Simulation summary

| crystal | space group | system | theory | remark | result | experiment |
|---|---|---|---|---|---|---|
| Hg7S3SeTe3 | R3m | - | Stillinger-Weber (force field) | - | Voigt–Reuss–Hill shear modulus 16.23 GPa; VRH Young's modulus 43.99 GPa; C11 70.50 GPa; C12 39.08 GPa; C13 38.58 GPa; C33 82.47 GPa | - |
| BeZn₂ | I4/mmm, tetragonal | - | LAK | - | mean density of states in a window of roughly ±0.2 eV centred on E_F 0.234 states/eV per atom | - |
| Li3NbO4 | I4/mmm | at 6 GPa | r2SCAN+SOC | - | calculated minimum direct band gap 1.665 eV | - |
| Ga₇InS₂Se₆ | P3m1, trigonal | at 2 GPa | r2SCAN+D3(BJ) | without LO-TO splitting | highest phonon wavenumber at q = 0 (without LO–TO splitting) 339 cm-1 | - |
| GeIr | P2₁3, cubic | - | DFT (LDA) | - | ΔE_f -0.19 eV/atom | GeIr (Pnma): formation enthalpy -66.21 kJ/mol (direct synthesis calorimetry) |
| GeSi₃TiW | P4mm, tetragonal | - | DFT-PBEsol | - | V/N 14.0 Å3/atom | - |
| F₂O₂Pb₂Sr | C2/m, monoclinic | - | r2SCAN+rVV10 | without LO-TO splitting | highest phonon wavenumber at q = 0 (without LO–TO splitting) 451 cm-1 | - |
| wurtzite BeO | P6₃mc, hexagonal | -1% biaxial strain in the (10-10) plane | MS-B86bl | - | calculated band gap E_g 8.05 eV | unstrained BeO (wurtzite, P63mc): band gap 10.59 eV |
| B₂CaGeO₆ | R-3, rhombohedral | - | vdW-DF2 | - | V/N 10.8 Å3/atom | - |
| AgCaLaZn | P4mm, tetragonal | - | DFT-PBEsol | - | V/N 24.8 Å3/atom | - |
| HfP₂ScTi₂ | I4mm, tetragonal | - | DFT-PBEsol | - | C33 306.3 GPa; C44 99.70 GPa; direction-averaged Drude plasma frequency 3.780 eV; Drude plasma frequency for light polarized in the basal plane 4.240 eV; bare c-axis plasma frequency ω_p,c 2.628 eV; bulk resistivity × MFP, directional mean 12.56 10⁻¹⁶ Ω m² | - |
| β-NOTa | P2₁/c, monoclinic | - | DFT-PBEsol | - | V/N 10.6 Å3/atom | volume 10.76 Å³/atom (diffraction) |
| Na₂O₄Pd₃ | Immm, orthorhombic | - | optPBE-vdW | - | calculated band gap E_g 0.30 eV | - |
| Bi₂LaLi₃ | P-3m1, trigonal | - | hybrid DFT (HSE06) | - | lattice parameter a 4.712 angstrom; c-axis length 7.565 angstrom; D_calc 6.595 g/cm3; mean nearest-neighbour distance 2.928 angstrom | a = 4.701, c = 7.543 Å (200 K, diffraction) |
| HgPb₃Se₂Te₂ | P3m1, trigonal | - | PET-OMat-S (machine-learned potential) | - | ΔE_f -0.30 eV/atom | - |
| TiIr | Cmmm | +1.5% biaxial strain in the (001) plane, other dimensions held | DFT (r2SCAN) | - | mean density of states in a window of roughly ±0.2 eV centred on E_F 0.653 states/eV per atom; avg. Fermi velocity v_F 3.577 10⁵ m/s; strain energy 11.63 meV per atom; average in-plane stress (tensile positive) 8.000 GPa | - |